DFT results

When KOH·4H2O in P1 (without spin polarization) is calculated with r²SCAN+rVV10, the calculated least direct gap is 5.42 eV.

When Lu5YCr2O12 in P1 is calculated with PBEsol, the largest atomic moment is 2.40 μB, the magnetisation is 0.00 T and the lead of parallel spins over the best other order is -1 meV per magnetic atom.

We ran PBE on BrIZr in R-3m and found that its exfoliation energy is 0.60 meV/Å².

Measurements on CdIn2S4 (Fd-3m) find a band gap of 2.35 eV (single crystal, room-temperature optical absorption). We ran HSE06 on CdIn2S4 in I-4 and found that its calculated band gap is 2.54 eV.